DFT results

Q: What does r2SCAN+rVV10 give for Sb2As2Se5I2 in C2?
A: The magnetic moment per atom is 0.00 Bohr magnetons per atom.

In experiments on CuSbS2 (Pnma), the volume is 20.69 Å³/atom (diffraction).
Task: estimate the r2SCAN meta-GGA result for CuSbS₂ in Pnma, orthorhombic.
Answer: cell volume per atom 22.3 Å³/atom

Q: What does r2SCAN with independent particles and HSE06's gap, at 589 nm give for Ti₅MgSb₂O₁₆ in Cmmm, orthorhombic?
A: The double refraction at 589 nm (if that is longer than the direct-gap wavelength) is 0.206 and the refractive index n at 589 nm (below the direct band gap) is 2.31.

Task: estimate the r2SCAN+rVV10 result for CdSrBaSb₂ in Cmc2₁, orthorhombic.
Answer: lowest Γ-point optical vibrational wavenumber 51 cm^-1 and maximum phonon frequency ω_max at Γ (with NAC) 165 cm^-1

Task: estimate the r2SCAN meta-GGA result for Zn₃YP₃ in P6₃/mmc, hexagonal.
Answer: cell volume per atom 19.3 Å³/atom

Task: estimate the r2SCAN meta-GGA result for KIrO3 in Pm-3m.
Answer: minimum ħω_p over polarizations 4.63 eV, flat-surface solar absorptance 49 % and visible light transmittance of a 20 nm thick film 23 %

Task: estimate the r2SCAN meta-GGA result for YLiSi in P-6m2, hexagonal.
Answer: magnetic moment per atom 0.00 Bohr magnetons per atom

Q: What does r2SCAN+rVV10 give for VKCl₆ in C2/c, monoclinic?
A: The formation enthalpy is -1.55 eV/atom.

Task: estimate the HSE06 hybrid DFT result for In₃Ca₂I₇ in Immm, orthorhombic.
Answer: calculated band gap 1.29 eV

Task: estimate the r2SCAN meta-GGA result for LuPdAs in P63mc.
Answer: formation enthalpy -1.18 eV/atom

Task: estimate the r2SCAN+rVV10 result for InLiI₂ in R-3m, rhombohedral.
Answer: cell volume per atom 33.4 Å³/atom

Task: estimate the r2SCAN meta-GGA result for BeMgF₄ in I4₁/a, tetragonal.
Answer: formation enthalpy -3.59 eV/atom